First-principles data

r²SCAN+rVV10 run on monoclinic BaV(PO4)2 (C2/m) finished: density = 3.95 g/cm³, formation energy with respect to competing phases = -41 meV atom⁻¹, cohesive energy Ec = 5.90 eV/atom
r²SCAN run on rhombohedral Li2ZrTeO6 (R3) finished: atomic volume = 10.7 Å3/atom; vs expt.: volume = 10.69 Å³/atom (diffraction)
vdW-DF-cx run on tetragonal PbF2 (P4/nmm) finished: atomic volume = 15.6 Å3/atom; vs expt.: PbF2 (Fm-3m): volume = 18.02 Å³/atom (diffraction)
r²SCAN run on tetragonal MoMnB2 (I41md) finished: total magnetic moment per atom = 0.65 μ_B/atom
r²SCANh run on monoclinic AgCuSiS3 (Cc) finished: calculated minimum direct band gap = 2.16 eV, formation energy with respect to competing phases = 16 meV atom⁻¹
r²SCAN run on LBO (LiB3O5) finished: ΔEf = -2.59 eV/atom; vs expt.: formation enthalpy = -1113.7 kcal/mol for Li2B6O10 (polycrystal, 298 K, solution calorimetry)
r²SCAN run on triclinic Co2Fe2As3S5 (P1) finished: bulk modulus B = 139 GPa
r²SCAN run on MnAg10O2 (R-3m) finished: atomic volume = 15.7 Å3/atom